cubic SrZrO3 (space group Pm-3m), at 5 GPa; r2SCAN; volume per atom: 14 Å³/atom [measured: SrZrO3 (Pnma) at ambient pressure: volume 13.79 Å³/atom (diffraction)]
Ga2AlSb3 (space group Cm); MACE-MPA-0 (machine-learned potential); volume per atom: 30 Å³/atom
ZnTe (space group F-43m); PBE; volume per atom: 30 Å³/atom [measured: volume 28.08 Å³/atom (diffraction)]
Fe3GeS4O (space group P-6m2), under biaxial strain of -1.2% in the (0001) plane; PBE; volume per atom: 17 Å³/atom
scandium mononitride (space group Fm-3m); LDA; volume per atom: 11 Å³/atom [measured: volume 10.94 Å³/atom (diffraction)]
Y3Sc2InN6 (space group Cm); PET-OMat-S (machine-learned potential); volume per atom: 13 Å³/atom
W2MoCo (space group Fm-3m), uniaxial strain ε = +1.6% along [111]; SevenNet-0 (machine-learned potential); volume per atom: 15 Å³/atom
Ca2TiSnO6 (space group Pmm2); PBE; volume per atom: 13 Å³/atom
BaSnTi2O6 (space group Amm2); SevenNet-0 (machine-learned potential); volume per atom: 14 Å³/atom
GaAlPAs (space group Pmm2), uniaxial strain ε = -0.8% along [010]; GFN1-xTB (tight binding); volume per atom: 22 Å³/atom
anatase HfO2 (space group I41/amd), +0.5% biaxial strain in the (001) plane; PBEsol; volume per atom: 14 Å³/atom [measured: unstrained HfO2 (P21/c): volume 11.53 Å³/atom (diffraction)]
zinc blende indium(III) phosphide; PBEsol; volume per atom: 25 Å³/atom [measured: volume 25.41 Å³/atom (diffraction)]